DFT results

Compound & Space group & Method & Cell volume per atom [Å³ per atom] & experiment \\
\hline
Be2CaN2 & No. 140 & r2SCAN+D4 & 10.4 & volume 10.64 Å³/atom (diffraction) \\
YBa2S3 & No. 12 & SevenNet-l3i5 (machine-learned potential) & 28.6 & - \\
CsRbK2PdPtTe4 & P1 & HSE & 35.4 & - \\
ordered Ga0.125Al0.875As & No. 25 & r²SCAN & 22.9 & - \\
Pb2TeO5 & No. 12 & GGA-PBEsol & 17.3 & Pb2TeO5 (Cc): volume 14.62 Å³/atom (diffraction) \\
In5AsSb4 & Imm2 & PET-OMat-S+D3(BJ) (machine-learned potential) & 33.7 & - \\
TiVMo2N4 & P2/m & GGA-PBEsol & 9.4 & - \\
Au4Mg2SiGeS6Se2 & Cm & PET-MAD-S 1.6 (machine-learned potential) & 22.4 & - \\